First-principles data

Sr2SiF8 [C2/m]
functional: HSE
lattice parameter a: 9.721 Å
b: 7.394 Å
lattice parameter c: 4.665 Å
crystal density: 3.733 g/cc
mean NN distance: 1.947 Å
average distance from Si to its 6 nearest neighbors: 1.701 Å

Zr6RhSn [Pm-3]
functional: r²SCAN
lattice parameter a: 5.524 Å

La$_{6}$SnP$_{2}$Se$_{3}$ [P$\bar{1}$, triclinic]
functional: r²SCAN
lattice parameter a: 4.372 Å
b: 8.764 Å
lattice parameter c: 9.787 Å

Y$_{2}$CoPdC [C2/m, monoclinic]
functional: r²SCAN
lattice parameter a: 7.021 Å
b: 7.022 Å
lattice parameter c: 3.574 Å
crystal density: 6.694 g/cc
mean NN distance: 2.319 Å
average distance from Pd to its 8 nearest neighbors: 3.059 Å

InCdTiCl$_{6}$ [P312, trigonal]
functional: HSE
lattice parameter a: 6.686 Å
lattice parameter c: 6.969 Å
crystal density: 3.002 g/cc
mean NN distance: 2.551 Å
minimum nearest-neighbour distance: 2.439 Å

Sc4Ga3Si [Pmm2], Ge substituting for Si, 1 in 4
functional: r²SCAN
lattice parameter a: 3.815 Å
b: 4.045 Å
lattice parameter c: 10.12 Å
average bond length at the dopant site (9 nearest neighbors): 2.812 Å
ΔV/V (per-atom volumes): 0.286 %

TiVCSi [Pmm2]
functional: r²SCAN
lattice parameter a: 2.894 Å
b: 5.540 Å
lattice parameter c: 6.307 Å

AgCNS [C2/c, monoclinic]
functional: r²SCAN
lattice parameter a: 8.665 Å
b: 8.096 Å
lattice parameter c: 8.150 Å
crystal density: 3.865 g/cc
mean NN distance: 1.525 Å
conventional unit cell angle β: 94.00 °
measured: a = 8.792, b = 7.998, c = 8.207 Å (293 K, X-ray diffraction, on the paper's own axes), density = 3.746 g/cm³

CaLaCuSe$_{2}$Te [Cmcm, orthorhombic], lead-on-copper substitution (Pb$_\text{Cu}$), substituted fraction x = 1/6
functional: r²SCAN
lattice parameter a: 4.182 Å
b: 14.15 Å
lattice parameter c: 11.65 Å
average bond length at the dopant site (4 nearest neighbors): 3.047 Å
ΔV/V (per-atom volumes): 2.885 %

AgNCO [Cmcm]
functional: r²SCAN+rVV10
lattice parameter a: 3.563 Å
b: 10.99 Å
lattice parameter c: 5.844 Å
measured: a = 3.88, b = 10.752, c = 5.804 Å (crystal structure redetermination, on the paper's own axes)

NaBa$_{3}$Ru$_{2}$O$_{9}$ [P$\bar{3}$m1, trigonal]
functional: r²SCAN
lattice parameter a: 5.743 Å
lattice parameter c: 7.101 Å

Ba2PtInO6 [Fm-3m], C substituting for O, 1 in 24
functional: r²SCAN
lattice parameter a: 8.260 Å
average bond length at the dopant site (2 nearest neighbors): 2.043 Å
ΔV/V (per-atom volumes): 0.776 %

Ca3Pt4Si2 [C2/m]
functional: r²SCAN
lattice parameter a: 10.62 Å
b: 4.252 Å
lattice parameter c: 8.369 Å
crystal density: 8.882 g/cc
mean NN distance: 2.565 Å
conventional unit cell angle β: 108.8 °

Rb$_{2}$Si$_{2}$Se$_{5}$ [C2/c, monoclinic], tellurium-on-selenium substitution (Te$_\text{Se}$) (site 2 of 6), substituted fraction x = 1/20
functional: GGA-PBEsol
lattice parameter a: 16.02 Å
b: 16.09 Å
lattice parameter c: 9.299 Å
average bond length at the dopant site (2 nearest neighbors): 2.512 Å
ΔV/V (per-atom volumes): 0.222 %

Ni$_{2}$Cu$_{3}$Al$_{3}$ [P$\bar{6}$2m, hexagonal]
functional: r²SCAN
lattice parameter a: 6.490 Å
lattice parameter c: 2.702 Å

wurtzite MgSe [P63mc]
functional: r²SCAN
lattice parameter a: 4.216 Å
lattice parameter c: 6.806 Å
measured: a = 4.145, c = 6.723 Å (hexagonal)

Nb$_{5}$Si$_{3}$ [Fmmm, orthorhombic]
functional: r²SCAN
lattice parameter a: 9.310 Å
b: 9.312 Å
lattice parameter c: 11.89 Å

zircon-type BiVO$_{4}$, silver-on-vanadium substitution (Ag$_\text{V}$), substituted fraction x = 1/6
functional: GGA-PBEsol
lattice parameter a: 7.235 Å
lattice parameter c: 6.533 Å
average bond length at the dopant site (4 nearest neighbors): 1.977 Å
ΔV/V (per-atom volumes): 0.084 %

chalcopyrite CuInTe$_{2}$, gallium-on-copper substitution (Ga$_\text{Cu}$), substituted fraction x = 1/8
functional: r²SCAN
remark: doubtful: the k-mesh, or the interpolation on it, may be too coarse
lattice parameter a: 6.345 Å
lattice parameter c: 12.42 Å

Ti5V3C2N2 [Cm]
functional: r²SCAN
lattice parameter a: 6.939 Å
b: 6.838 Å
lattice parameter c: 6.023 Å
crystal density: 5.162 g/cc
mean NN distance: 2.022 Å
conventional unit cell angle β: 90.02 °

ZrTi$_{2}$Mn [P4/mmm, tetragonal]
functional: r²SCAN
lattice parameter a: 3.026 Å
lattice parameter c: 7.259 Å
crystal density: 6.044 g/cc
mean NN distance: 2.672 Å
minimum nearest-neighbour distance: 2.554 Å

ZrMo$_{3}$S$_{8}$ [P$\bar{6}$m2, hexagonal], bismuth-on-molybdenum substitution (Bi$_\text{Mo}$) (site 2 of 2), substituted fraction x = 1/9
functional: r²SCAN+D3(BJ)
lattice parameter a: 3.335 Å
lattice parameter c: 24.44 Å
average bond length at the dopant site (6 nearest neighbors): 2.720 Å
ΔV/V (per-atom volumes): 3.730 %

Ga2Al5N7 [Imm2]
functional: r²SCAN
lattice parameter a: 3.117 Å
b: 21.82 Å
lattice parameter c: 4.401 Å

Pb$_{2}$SnSe$_{3}$ [P2/m, monoclinic], iodine-on-selenium substitution (I$_\text{Se}$) (site 3 of 4), substituted fraction x = 1/12
functional: GGA-PBEsol
lattice parameter a: 6.109 Å
b: 6.089 Å
lattice parameter c: 9.582 Å
average bond length at the dopant site (6 nearest neighbors): 3.242 Å
ΔV/V (per-atom volumes): 2.724 %